First-principles data

When the (001) surface plane of MgGa12 (Im-3, No. 204) (slab thickness = 3.9 Å) is calculated with r²SCAN, the calculated bandgap energy is 0.00 eV.
When the (001) surface plane of Sr2Rh3Sb4 (Fmmm, No. 69) (slab thickness = 13.3 Å) is calculated with r²SCAN, the WF is 3.60 eV.
When NaAgAlBS4 (C2) is calculated with EV93, the median optical transition energy E_med is 6.732 eV.
When a neutral H interstitial in Y5S6 (C2/m) (33-atom cell, S-rich) is calculated with LDA (remark: doubtful: it includes the strain energy of another functional's geometry), the formation energy is 0.01 eV.
When the neutral Ni_i defect in NiZnAs (P4/nmm, No. 129) (24-atom supercell, elemental reference states) is calculated with LDA (remark: doubtful: it includes the strain energy of another functional's geometry), the formation energy is 0.16 eV.
When the neutral Va_Ba defect (site 1 of 2) in 6H-BaFeO3 (P63/mmc, No. 194) (30 atoms/cell) is calculated with PBEsol+DMFT, the maximum long-time d-shell magnetic moment in the paramagnetic phase is 4.498 μB and the instantaneous d-shell moment (maximum over sites) is 4.551 μB.
When the (001) surface plane of Ti8In (I4/mmm, No. 139) (slab thickness = 3.9 Å) is calculated with HISS, the calculated bandgap energy is 0.00 eV.
When the neutral N_i defect in Ba3ScTi2O9 (P-3m1, No. 164) (30-atom supercell, elemental reference states) is calculated with r²SCAN, the formation energy is 1.74 eV.
When LaYBi2 (R-3m) is calculated with r²SCAN, the density of states N(E) averaged over approximately E_F ± 0.2 eV is 0.105 states/eV per atom.
We ran vdW-DF2 on the (001) surface of TaNb2W2Si10 (Fmmm) (11.4 Å film) and found that its calculated bandgap energy is 0.00 eV.
When the Sb_S defect in Sc2CS (P63/mmc, No. 194) (1/8 substitution) is calculated with HSE12s+SOC, the density of states N(E) averaged over approximately E_F ± 0.4 eV is 0.076 states/eV per atom.
As measured, UO3 (P-3m1) has a band gap of 2.26 eV (film, UV-vis spectroscopy). We ran r2SCAN+D3(BJ) on the (10-10) surface plane of α-uranic oxide (P-3m1, No. 164) (slab thickness = 13.0 Å) and found that its calculated bandgap energy is 1.99 eV.
When the Ti_V defect (next to 3 Ge and 7 Si) in V2Mo2Ge3Si5 (Amm2, No. 38) (1/6 substitution) is calculated with PBEsol, the density of states N(E) averaged over approximately E_F ± 0.4 eV is 0.355 states/eV per atom.
When the (110) surface plane of Fr2NbBr6 (Fm-3m, No. 225) (slab thickness = 7.6 Å) is calculated with r²SCAN, the mean distance to the closest neighbouring atom is 2.840 Å, the film thickness measured between the outermost atomic centers is 7.367 Å and the separation of the closest pair of atoms is 2.545 Å.
We ran PBEsol on Sc8SnGe3Se4 (R-3m, No. 166) and found that its volume is 20.6 Å³ per atom.
When Mn2ClI5 (Amm2, No. 38) is calculated with PBEsol+DMFT, the calculated bandgap energy is 0.00 eV.
We ran PET-OMat-S (machine-learned potential) on Pb3CdS2Se2 (R-3m, No. 166) and found that its incompressibility is 52 GPa.
We ran HSE06 on Zn2Al3GaSe8 (R-3m, No. 166) and found that its calculated bandgap energy is 1.61 eV.
When VTaNbC3 (P3m1, No. 156) is calculated with r²SCAN, the density of states N(E) averaged over approximately E_F ± 0.4 eV is 0.408 states/eV per atom.
When Sr3Ga2As4 (C2/m, No. 12) is calculated with LDA, the density of states N(E) averaged over approximately E_F ± 0.4 eV is 0.099 states/eV per atom.
We ran vdW-DF-cx on the (110) surface plane of β-dinickel diphosphate (slab thickness = 5.0 Å) (remark: not the ground state) and found that its magnetic moment is 0.36 μB/atom.
When the Sn_As defect in In7As2Sb5 (C2/m, No. 12) (1/6 substitution) is calculated with PET-OMAD-S (machine-learned potential) (remark: doubtful), the substitutional energy is 0.36 eV.
When Cs2Mg2KTlTe4 (Cm) is calculated with PET-OMAD-S (machine-learned potential), the shear modulus (VRH average) is 6.31 GPa, the Hill Young's modulus E_H is 16.30 GPa, the frequency of the highest optical mode at Γ in the computed cell is 256.7 cm-1, the ν_H is 0.291, the longitudinal wave speed c_L in a polycrystal is 2.207 km s⁻¹ and the shear sound speed (polycrystalline) is 1.198 km s⁻¹.
We ran r²SCAN on the neutral Va_Pd defect in Fe2RhPd (P4/mmm, No. 123) (32-atom supercell, elemental reference states) and found that its formation energy is 2.22 eV.
We ran mBEEF on the (010) surface plane of Cu2GeSSe2 (Imm2, No. 44) (slab thickness = 11.5 Å) and found that its WF is 5.11 eV.
We ran HSE06 on Y3AlN4 (Pm-3m, No. 221) and found that its formation enthalpy is -1.46 eV/atom.
We ran HSE06 on the (11-20) surface plane of Mg6Pd2Zn (P-3m1, No. 164) (slab thickness = 6.9 Å) (remark: doubtful: it includes the strain energy of another functional's geometry) and found that its surface energy per unit area is 0.86 J m⁻².
We ran r²SCAN on Pb4Sn2Se5Te (P3m1, No. 156) and found that its cell parameter a is 4.369 Å and its c lattice constant is 21.65 Å.
We ran optB86b-vdW+U+SOC on a free-standing 2D crystal of UO2Cl and found that its magnetic moment is 0.19 μB/atom.
When a neutral Se-on-Te antisite in Zr3SSe4Te (P3m1) (36-atom cell) is calculated with HISS (remark: doubtful: the average over energy may be far from the value at the Fermi level itself, and can even change the other way), the density of states N(E) averaged over approximately E_F ± 0.4 eV is 0.037 states/eV per atom.
We ran PBEsol on the neutral H_i defect in LaCu5 (F-43m, No. 216) (24 atoms/cell) and found that its density of states N(E) averaged over approximately E_F ± 0.4 eV is 0.420 states/eV per atom.
We ran HSE06 on a free-standing 2D crystal of PbAt2 (R-3m, No. 166) (1L) and found that its electron affinity (EA) is 3.66 eV.